DFT results

When cubic dicalcium stannide is calculated with DFT (r2SCAN), the ρ_calc is 3.08 g cm⁻³, the energy above the convex hull of competing phases is 12 meV/atom and the E_coh is 3.23 eV per atom. As measured, Ca2Sn (Pnma) has a density of 3.47 g/cm³ (single crystal, 273 K).
When LaCuZnP2 (P3m1, No. 156) is calculated with r²SCAN+rVV10, the shear elastic modulus is 38 GPa and the Young's modulus of elasticity is 101 GPa.
When Rb2LiAlF6 (Fm-3m, No. 225) is calculated with r²SCAN0, the average volume per atom is 12.9 Å3/atom.
When LuIrPtIn (F-43m) is calculated with DFT (r2SCAN), the average volume per atom is 18.1 Å3/atom.
When CuMn2B3O12 (C2, No. 5) is calculated with DFT-PBE, the ρ_calc is 2.45 g cm⁻³, the energy above the convex hull of competing phases is 15 meV/atom and the E_coh is 5.36 eV per atom.
We ran DFT-PBE on half-Heusler lithium zinc antimonide and found that its ρ_calc is 5.14 g cm⁻³ and its E_coh is 2.18 eV per atom. In the lab, LiZnSb (GaGeLi type, P63mc) shows a density of 5.222 g/cm³.
We ran DFT-PBE on orthorhombic Ag2SO4 (Fddd) and found that its calculated Eg is 1.22 eV. In the lab, it shows a band gap of 3.86 eV (orthorhombic, powder, 300 K, UV-vis-NIR diffuse reflectance).
When LaOs3B2 (P6/mmm, No. 191) (no spin) is calculated with DFT (r2SCAN), the average volume per atom is 13.8 Å3/atom.
We ran DFT-PBE on Sm2Te2S (Ibam) and found that its ΔHf is -1.61 eV per atom.
When AuSbTe (C2/c) is calculated with hybrid DFT (HSE06), the calculated Eg is 0.43 eV.
We ran DFT (r2SCAN) on WIr2 (Pnma, No. 62) and found that its ρ_calc is 21.50 g cm⁻³, its E_coh is 7.77 eV per atom and its electronic density of states at the Fermi level N(EF) is 0.247 per eV per atom.
We ran DFT-PBE on wurtzite beryllium oxide (P6_3mc, No. 186) and found that its K0 is 209 GPa. Measurements on it find a bulk modulus of 212 GPa (wurtzite, isothermal).
We ran DFT (r2SCAN) on CuNi2O4 (Fd-3m) and found that its net spin moment is 0.14 Bohr magnetons per atom.
We ran r²SCAN+U on Co3O3(PO4) (R3m) and found that its calculated Eg is 1.58 eV.
When layered antiperovskite Li7O2Br3 (I4/mmm) is calculated with DFT-PBE, the ρ_calc is 2.92 g cm⁻³, the energy above the convex hull of competing phases is 107 meV/atom and the E_coh is 3.40 eV per atom.
We ran r²SCAN+U on inverse spinel Co2VO4 (Imma, No. 74) and found that its average volume per atom is 10.6 Å3/atom.